Calculated properties

LaPtGe2 (space group Cmcm, orthorhombic), +2.4% uniaxial strain along [010] | r²SCAN | atomic volume 21.3 Å^3/atom
V6O (space group P-31m, trigonal) | r²SCAN-L | atomic volume 12.5 Å^3/atom
Ta8Ge (space group I4/mmm, tetragonal) | HSE | atomic volume 17.7 Å^3/atom
SiF4 (space group C2/c, monoclinic) | rVV10 | atomic volume 13.9 Å^3/atom [experimental value: SiF4 (I-43m): volume = 15.83 Å³/atom (diffraction)]
K2CaTiSe4 (space group P-1, triclinic), P2/m order | r²SCAN | atomic volume 26.9 Å^3/atom
Li7Pt2 (space group P-31m, trigonal) | LDA | atomic volume 14.4 Å^3/atom
CuAgC4N6 (space group Amm2, orthorhombic), -1% biaxial strain in the (001) plane | GGA-PBEsol | atomic volume 14.0 Å^3/atom
TaRhPdZn (space group I-4m2) | GGA-PBEsol | atomic volume 14.5 Å^3/atom